Simulation summary

B2 VRu
functional: LDA
electronic DOS in a window of about ±0.2 eV centered on the Fermi energy: 1.505 states/eV per atom
average band velocity magnitude at E_F: 3.127 10⁵ m/s

zinc-blende aluminium nitride, -1% strain applied along the [001] axis
functional: r2SCAN
atomic volume: 10 Å³ per atom
observed: unstrained AlN (P63mc): volume = 10.43 Å³/atom (diffraction)

BaSrZr2O6 (No. 123)
functional: MACE-MPA-0 (machine-learned potential)
atomic volume: 15 Å³ per atom

Ga2AlAs3 (No. 8)
functional: AM05
m_h* (harmonic average over directions): 0.132 mₑ

ZrMo3S8 (No. 25), (010)-plane biaxial strain: -1.2%
functional: PBE+D3(BJ)
maximum first-shell Zr–neighbour separation r_max: 2.542 angstrom
out-of-plane strain ε_⊥ for the (010) orientation: 0.420 %

Tl2Ga2P2SbAs (Pmm2)
functional: SevenNet-0 (machine-learned potential)
remark: doubtful: it relaxed to a cell whose proportions differ from the given one's by over 8%; without LO-TO splitting
highest Γ-point phonon frequency: 293 cm^-1

SiGe3N4O2 (P1)
functional: GW (G₀W₀@PBEsol)
theoretical band gap: 5.0 eV

PbSnTe2 (P4/mmm), -0.75% uniaxial strain along [100]
functional: vdW-DF
minimum optical phonon frequency ω_min at the Γ point (imaginary modes negative): -54.10 cm^-1

Ba2TiSnO6 (No. 123), (110)-plane biaxial strain: -1.5%
functional: rigid-ion Morse (force field)
strain energy per atom: 4.909 meV/atom
mean in-plane stress (negative in compression): -4.009 GPa

ReSSe, sheet
functional: revPBE
electronic DOS in a window of about ±0.2 eV centered on the Fermi energy: 0.587 states/eV per atom

CaMg4Mn (No. 187)
functional: MACE-MPA-0 (machine-learned potential)
enthalpy of formation: 0.2 eV/atom

BiAsTe (No. 156)
functional: PET-OMAD-S (machine-learned potential)
remark: doubtful: it includes the strain energy of another functional's geometry
enthalpy of formation: 0.0 eV/atom

Al4TeSe2S (P3m1)
functional: PET-MAD-S 1.6+D3(BJ) (machine-learned potential)
remark: without LO-TO splitting
highest Γ-point phonon frequency: 453 cm^-1

M'-YTaO4 (P2/c), +2.4% biaxial strain in the (010) plane, other dimensions held
functional: PBEsol
strain energy per atom: 17.24 meV/atom
mean in-plane stress (negative in compression): 9.394 GPa

Ga4SbP3 (No. 215)
functional: GFN1-xTB (tight binding)
compression modulus: 67 GPa

Ge2ZrTiO6 (No. 160), -2.4% strain applied along the [0001] axis
functional: PBEsol
strain energy per atom: 2.595 meV/atom
uniaxial tensile stress (negative in compression): -2.395 GPa